DFT results

## SnGe₄Se₅ [Cm], -2% biaxial strain in the (001) plane
DFT (PBEsol) results
theoretical band-gap energy: 0.00 eV

## fcc Hf
rSCAN results
theoretical band-gap energy: 0.00 eV
experimental value: Hf (hcp, P63/mmc): band gap 0 eV (a metal, no gap)

## hcp Au [P6₃/mmc], -1.6% biaxial strain in the (11-20) plane
r2SCAN meta-GGA results
theoretical band-gap energy: 0.00 eV
experimental value: unstrained Au (Fm-3m): band gap 0 eV (a metal, no gap)

## PtZrTiS₆, two-dimensional crystal, +0.75% biaxial strain in its plane
HSE06 hybrid DFT results
theoretical band-gap energy: 1.79 eV

## Ti₆AlSiC₄ [P6̄m2], +3% biaxial strain in the (0001) plane
r2SCAN meta-GGA results
theoretical band-gap energy: 0.00 eV

## WAl [P4/mmm], on the lattice of TiAl
r2SCAN meta-GGA results
theoretical band-gap energy: 0.00 eV

## shandite-type Ni3Pb2Se2 [R-3m], +1.5% biaxial strain in the (10-10) plane
DFT (PBEsol) results
theoretical band-gap energy: 0.00 eV

## Hf₅NbC₆ [C2/m], +1.2% biaxial strain in the (001) plane
DFT (PBE) results
theoretical band-gap energy: 0.00 eV